We ran PET-OMAD-S (machine-learned potential) on RbMgTeI (P3m1, No. 156) and found that its shear modulus (Hill average) is 6.99 GPa, its Young's modulus (Hill average) is 18.80 GPa, its elastic constant C11 is 31.93 GPa, its elastic constant C12 is 12.56 GPa, its elastic constant C13 is 14.12 GPa and its elastic constant C33 is 38.27 GPa.
We ran HSE06 hybrid DFT on Sr₂CdIn₃ (Cm, No. 8) and found that its volume is 30 Å³/atom.
In the lab, unstrained SiO2 (P42/mnm) shows an optical gap of 8.75 eV (single crystal, 290 K, optical absorption threshold). When orthorhombic tridymite (SiO₂) (C222₁, No. 20) (uniaxial [001] strain of -2%) is calculated with rMGGAC, the calculated smallest direct gap is 6.775 eV.
We ran HSE06 hybrid DFT on Ta₂CrMn₂Co (C2/m, No. 12) and found that its bulk modulus is 266 GPa.